First-principles data

Task: estimate the LAK result for Ca4Ir2Pt2C3N (space group Fmmm) (on the lattice of Sr4Ir2Pt2C3N).
Answer: D(E) averaged from about 0.4 eV below to about 0.4 eV above EF 0.334 states/eV per atom

Q: What does AM05 give for Ge5C (space group P21, monoclinic) (+3% uniaxial strain along [010])?
A: The D(E) averaged from about 0.4 eV below to about 0.4 eV above EF is 0.227 states/eV per atom.

Task: estimate the HSE12 result for AlCoCaSr (space group Cm, monoclinic).
Answer: D(E) averaged from about 0.4 eV below to about 0.4 eV above EF 0.582 states/eV per atom

Q: What does LDA give for KSe4S4 (space group I-4, tetragonal)?
A: The D(E) averaged from about 0.4 eV below to about 0.4 eV above EF is 0.394 states/eV per atom and the maximum zone-centre vibrational frequency of the computational cell is 465.4 cm^-1.

Task: estimate the LDA result for TaMo3 (space group Immm).
Answer: D(E) averaged from about 0.4 eV below to about 0.4 eV above EF 0.517 states/eV per atom

Q: What does HISS+SOC give for Ta8AlGaGe2 (space group P422) (+2.4% biaxial strain in the (001) plane)?
A: The D(E) averaged from about 0.4 eV below to about 0.4 eV above EF is 0.397 states/eV per atom, the strain energy is 25.72 meV/atom and the average in-plane stress (σxx + σyy)/2 (tensile > 0) is 9.889 GPa.

Q: What does PBEsol give for Ta4ZrNbW2Co4 (space group Amm2)?
A: The D(E) averaged from about 0.4 eV below to about 0.4 eV above EF is 0.939 states/eV per atom.

Task: estimate the LDA result for Sc6Co3In2Ga (space group Cmmm).
Answer: D(E) averaged from about 0.4 eV below to about 0.4 eV above EF 0.608 states/eV per atom, spin polarisation near the Fermi level 0.49 % and largest single-site spin moment (m_max) 0.748 Bohr magnetons

Task: estimate the OFR2 result for In3ZrHf2Mg6 (space group C2/m, monoclinic).
Answer: D(E) averaged from about 0.4 eV below to about 0.4 eV above EF 0.435 states/eV per atom

Q: What does HSE06 give for VTi3C2 (space group R-3m, rhombohedral)?
A: The D(E) averaged from about 0.4 eV below to about 0.4 eV above EF is 0.478 states/eV per atom.

Q: What does r²SCAN give for AlGaTe2 (space group P4/mmm)?
A: The D(E) averaged from about 0.4 eV below to about 0.4 eV above EF is 0.347 states/eV per atom and the maximum zone-centre vibrational frequency of the computational cell is 146.6 cm^-1.

Q: What does optB88-vdW give for Cu2Zr8InMg (space group I4/mmm, tetragonal)?
A: The D(E) averaged from about 0.4 eV below to about 0.4 eV above EF is 0.849 states/eV per atom.

Q: What does PBEsol give for Mg4NbSO4 (space group I4/m)?
A: The D(E) averaged from about 0.4 eV below to about 0.4 eV above EF is 0.374 states/eV per atom, the VRH shear modulus G is 73.04 GPa, the Young's modulus (Voigt–Reuss–Hill average) is 186.0 GPa, the C11 is 249.7 GPa, the C12 is 89.07 GPa and the C13 is 60.85 GPa.

Q: What does HSEsol+SOC give for InPdHf4 (space group P2/m, monoclinic)?
A: The D(E) averaged from about 0.4 eV below to about 0.4 eV above EF is 0.532 states/eV per atom.

Task: estimate the SG4 result for W2TaC2 (space group C2/m, monoclinic).
Answer: D(E) averaged from about 0.4 eV below to about 0.4 eV above EF 0.389 states/eV per atom

Q: What does vdW-DF-C09 give for Au4Cr (space group C2/m, monoclinic) (+4.5% biaxial strain in the (001) plane, other dimensions held)?
A: The D(E) averaged from about 0.4 eV below to about 0.4 eV above EF is 0.454 states/eV per atom and the largest single-site spin moment (m_max) is 3.721 Bohr magnetons.
Measurements on unstrained Au4Cr (Au4X structure, I4/m) find an ordered moment of 3.2 μB (for Cr, literature magnetic measurement).